Calculated properties

Formula  Symmetry  System  Functional  Remark  Result  observed
FeNi₂Pt  No. 160  -  EAM (force field)  -  C44 47.79 GPa; Poisson's ratio (Voigt–Reuss–Hill average) 0.358; speed of sound (longitudinal, polycrystalline) 4.298 km s⁻¹; transverse sound velocity vt of the polycrystalline aggregate 2.019 km s⁻¹; Debye temperature ΘD from the average sound velocity 296.6 K  -
AlBN2  R3m  -  DFT (PBE)  -  calculated lowest direct bandgap 3.918 eV  -
ordered Ta₀.₅Nb₀.₅N  No. 187  -  RPBE  -  density of electronic states g(E) within roughly 0.2 eV on either side of the Fermi level 0.070 states/eV per atom  -
CdI2-type hafnium disulfide  -  -  DFT-LDA  without LO-TO splitting  highest-frequency Γ mode without LO–TO splitting 343 cm⁻¹  highest zone-centre phonon 336 cm⁻¹ (single crystal, Raman scattering)
ScInSi2O7  C2  +2% biaxial strain in the (010) plane  DFT (PBE)  doubtful  hole eff. mass (directional harmonic avg.) 2.409 m₀  -
BiInNb  No. 9  -  PET-OMat-S (machine-learned potential)  -  GH 38.02 GPa; Hill-averaged Young's modulus 97.79 GPa; Poisson's ratio (Voigt–Reuss–Hill average) 0.286; speed of sound (longitudinal, polycrystalline) 3.644 km s⁻¹; transverse sound velocity vt of the polycrystalline aggregate 1.995 km s⁻¹; Debye temperature ΘD from the average sound velocity 229.1 K  -
Bi₃Eu  No. 123  (001)-plane biaxial strain: +1.5%, cell clamped out of plane  r2SCAN meta-GGA  -  density of electronic states g(E) within roughly 0.4 eV on either side of the Fermi level 0.886 states/eV per atom; largest local magnetic moment (spin contribution) 6.901 μ_B  -
vanadium diselenide  No. 164  (0001) biaxial strain, ε = +1.5%  PBE+D3(BJ)  -  net magnetic moment μ 0.0 μB per atom  -
rocksalt tin(II) telluride  -  -  DFT-LDA  -  V/N 30 Å³ per atom  volume 31.11 Å³/atom (diffraction)
fluorite-type cobalt disilicide  -  -  DFT-LDA  -  lattice parameter a 5.287 Å; volumetric mass density 5.175 g/cm³; mean nearest-neighbor separation 2.289 Å  a = 5.36 Å (fluorite, 298 K), density 4.94 g/cm³ (fluorite, pycnometry)
PbZnSe2  P3m1  -  RPBE  -  V/N 33 Å³ per atom  -
Bi2P2Te3  R-3m  on the lattice of Bi2P2Se3  RPBE  -  density of electronic states g(E) within roughly 0.2 eV on either side of the Fermi level 0.455 states/eV per atom  -